SevenNet-0 (machine-learned potential) predicts that the calcium zinc sulfide Ca3ZnS4 [Pm-3m, No. 221] has a speed of sound (longitudinal, polycrystalline) of 5.994 km/s, an isotropic aggregate VS of 3.274 km/s and a Debye temperature from elastic wave velocities of 388.4 K.
PET-OMat-S+D3(BJ) (machine-learned potential) gives Sb8Te3Se9 [Pm, No. 6] a formation energy of -0.22 eV per atom.
PBE predicts that the platinum palladium nickel silicide Pt3Pd4NiSi8 [Pm, No. 6] (pressure: 9 GPa) has an electronic density of states near the Fermi level (within about 0.4 eV) of 0.247 states/eV per atom.
PBEsol gives Sn [P63/mmc, No. 194] (-0.8% biaxial strain parallel to (11-20)) a unit cell dimension a of 4.599 Å, a lattice parameter c of 14.98 Å, a theoretical density of 5.708 g/cm3, an average nearest-neighbor distance of 2.812 Å, a shortest Sn–neighbor distance in the first coordination shell of 2.809 Å and a maximum first-shell Sn–neighbour separation r_max of 2.832 Å. In experiments on unstrained Sn (white tin (β, body-centred tetragonal), I41/amd), the density is 7.3 g/cm³.
CHGNet 0.3.0+D3(BJ) (machine-learned potential) predicts that Sc2InN3 [P-3m1] (-1% uniaxial strain along [0001]) has an E(ε) − E(0) of 0.573 meV per atom and a uniaxial stress (+ tensile, − compressive) of -1.598 GPa.
PBE0 gives the potassium bismuth hafnium oxide KBiHf2O6 [P4/mmm, No. 123] a calculated energy gap of 4.21 eV.
LDA gives HfZr intermetallic [P-6m2, No. 187] (pressure: 1.5 GPa) an electronic density of states near the Fermi level (within about 0.2 eV) of 0.945 states/eV per atom and a mean magnitude of the group velocity on the Fermi surface of 2.968 10⁵ m/s.
PBE predicts that α-GeS (pressure: 2 GPa) has a calculated smallest valence-to-conduction band gap at the same k-point of 1.012 eV. In experiments on GeS (Pnma) at ambient pressure, the smallest direct gap is 1.59 eV (single crystal, 295 K, photoreflectance).
LDA gives the bismuth tantalum oxide BiTaO4 [Cmmm, No. 65] (remark: doubtful: it includes the strain energy of another functional's geometry) a formation energy of -2.40 eV per atom.
MACE-MPA-0 (machine-learned potential) predicts that the titanium cobalt germanide TiCoGe [P-62m, No. 189] (+1.6% biaxial strain parallel to (0001)) has a mean atomic volume of 13.9 A^3/atom.
SevenNet-0 (machine-learned potential) predicts that a 2D form of BO2N (uniaxial strain of +1% in the sheet plane, transverse to the shortest primitive vector) has a lowest optical-branch frequency at the BZ center (negative for an imaginary mode) of -591.4 1/cm.
PBEsol predicts that the yttrium palladium germanide Y4PdGe8 [Pmm2, No. 25] (pressure: 5 GPa) has a unit cell dimension a of 3.901 Å, a b of 3.987 Å, a lattice parameter c of 15.91 Å, a theoretical density of 7.001 g/cm3, an average nearest-neighbor distance of 2.658 Å and a mean first-shell distance at the Y site of 2.971 Å.
LDA predicts that the barium zirconium titanium oxide Ba2ZrTiO6 [Amm2, No. 38] has a me* of 0.62 m₀.
PBEsol predicts that cubic perovskite NbSrO3 (remark: doubtful) has an electronic density of states near the Fermi level (within about 0.2 eV) of 0.235 states/eV per atom.
WC predicts that HfNbCN [P-6m2] has an electronic density of states near the Fermi level (within about 0.2 eV) of 0.382 states/eV per atom and a mean magnitude of the group velocity on the Fermi surface of 6.077 10⁵ m/s.
HSE06@PBE predicts that ZnCdSSe [P3m1, No. 156] has a calculated smallest valence-to-conduction band gap at the same k-point of 1.671 eV. Experimentally, Cd0.5Zn0.5S0.5Se0.5 (wurtzite, P63mc) has a band gap of 2.43 eV (film, 300 K, optical transmission).
GFN1-xTB (tight binding) predicts that omega-phase Ti has a mean atomic volume of 18.3 A^3/atom. Experimentally, Ti (P63/mmc) has a volume of 17.66 Å³/atom (diffraction).
PBEsol predicts that the manganese ruthenium platinum antimonide Mn2RuPtSb2 [Pmn21, No. 31] has a net spin moment of 1.10 μB per atom.
PBE+U gives Rb3Co2F9 [P63/mmc] a net spin moment of 0.57 μB per atom.
HSEsol predicts that the calcium titanium oxide CaTiO3 [P4mm, No. 99] has a calculated energy gap of 3.76 eV. As measured, CaTiO3 (orthorhombic perovskite, Pnma) has a band gap of 3.46 eV.
r2SCAN predicts that LaNi2Sn2 [I4/mmm] has a formation energy of -0.55 eV per atom.
LDA predicts that Al2O3 [R-3] has a total energy with respect to the C2/m structure of 32.08 meV per atom.
HSE06@PBE predicts that PbMgS2 [P3m1] has a calculated smallest valence-to-conduction band gap at the same k-point of 2.433 eV.
PET-OMAD-S (machine-learned potential) predicts that the magnesium copper telluride MgCu2Te2 [P-4m2, No. 115] has a mean atomic volume of 23.2 A^3/atom.
PBE gives CdZnTe2 [P3m1] (-1.6% biaxial strain in the (0001) plane) a unit cell dimension a of 4.437 Å, a lattice parameter c of 7.529 Å, a theoretical density of 5.602 g/cm3, an average nearest-neighbor distance of 2.715 Å, a shortest Te–neighbor distance in the first coordination shell of 2.676 Å and a maximum first-shell Te–neighbour separation r_max of 2.847 Å.
GFN1-xTB (tight binding) gives BN [P-6m2, No. 187] (+3% biaxial strain parallel to (0001)) a lowest optical-branch frequency at the BZ center (negative for an imaginary mode) of 12.96 1/cm.
RPBE gives CsCl-type AgLi [Pm-3m, No. 221] a mean atomic volume of 17.0 A^3/atom. Experimentally, it has a volume of 15.90 Å³/atom (diffraction).
MACE-MPA-0+D3(BJ) (machine-learned potential) gives HgZnS2 [P63mc] (+2.4% uniaxial strain along [11-20]) (remark: without LO-TO splitting) an ω_max(Γ) of 324 1/cm.
LDA gives the manganese zinc selenide MnZnSe2 [C2/m, No. 12] (+1% biaxial strain parallel to (001)) a net spin moment of 0.00 μB per atom.
PBE gives the strontium cadmium antimonide SrCd2Sb2 [P-3m1, No. 164] a lowest optical-branch frequency at the BZ center (negative for an imaginary mode) of 42.47 1/cm.
PBE predicts that W2AuAl5 intermetallic [P4/mmm, No. 123] (pressure: 15 GPa) has an electronic density of states near the Fermi level (within about 0.2 eV) of 0.192 states/eV per atom.
r2SCAN predicts that LaPb3 intermetallic [Pm-3m, No. 221] (remark: doubtful) has an electronic density of states near the Fermi level (within about 0.2 eV) of 0.637 states/eV per atom and a mean magnitude of the group velocity on the Fermi surface of 5.450 10⁵ m/s.